Computed values

compound; symmetry; system; functional; remark; result; expt.
RhIn2(111); Fm-3m; slab thickness = 14.5 Å; LDA; -; WF 4.34 eV; -
Ni5Ga6; Immm; (001) surface, 11.9 Å film; r²SCAN; -; DOS within ~0.2 eV of EF 0.431 states/eV per atom; -
In2AlAs3; C2; (100) surface, 12.6 Å film; PBEsol; -; conduction band minimum below the vacuum level 4.15 eV; -
Nb2Pd9Zn; P4/mmm; neutral point defect Vac_Nb, 24-site supercell, all Δμ = 0 relative to the elemental phases; HSE06; doubtful: it includes the strain energy of another functional's geometry; formation energy E_f 2.91 eV; -
HoTl3; Pm-3m; (111) surface, 5.4 Å film; PBEsol; -; largest atomic spin magnetic moment 3.382 μB; -
AgAuPdSn; F-43m; (110) surface, 18.4 Å film; BEEF-vdW; -; WF 4.69 eV; -
ZrMnGe2; P4/nmm; -; HISS; -; calculated bandgap energy 0.00 eV; -
ordered HgGe0.5Si0.5P2; I-4; point defect Te_P, 1 in every 20 substituted; HSE06; doubtful: the k-mesh, or the interpolation on it, may be too coarse; calculated largest spacing between adjacent energy levels near the Fermi level 1.228 eV; -
NaLi2TeF; P4/mmm; -; PET-MAD-S 1.6 (machine-learned potential); -; "Voigt–Reuss–Hill shear modulus 30.53 GPa; VRH Young's modulus 72.87 GPa; mixing energy relative to Na3TeF and Li3TeF in the Pm-3m structure 39.30 meV per atom; Poisson's ratio from the Hill-averaged bulk and shear moduli 0.194; longitudinal wave velocity of the polycrystalline aggregate 4.703 km/s; shear sound speed (polycrystalline) 2.899 km/s"; -
CoCrP2(010); P21/m; slab thickness = 10.7 Å; PBEsol; -; "average nearest-neighbor distance 2.207 Å; geometric slab thickness excluding atomic radii 9.329 Å; minimum distance between any two atoms 2.086 Å"; -
Ba3Ru2NiO9; P-3m1; -; LDA; not the ground state; "DOS within ~0.4 eV of EF 1.000 states/eV per atom; largest atomic spin magnetic moment 0.001 μB"; -
Y2MnNiO6; C2/m; -; PBEsol; -; largest atomic spin magnetic moment 2.647 μB; Y2MnNiO6 (P21/c): ordered moment 3.12 μB (for Mn, 10 K, neutron powder diffraction)
CuAg2O; C2/m; -; vdW-DF-cx; doubtful: it includes the strain energy of another functional's geometry; mixing energy relative to Ag3O and Cu3O in the P-31m structure 13.85 meV per atom; -
Co4Ni; I4/m; -; PBEsol; -; net spin moment 1.41 μB per atom; -
Mn3FeCo4; Pmm2; -; PBEsol; -; compression modulus 256 GPa; -
TiCoNi2Al2; -; (010) film, about 12 Å thick (on the ordered crystal's own axes); r²SCAN; -; WF 4.89 eV; -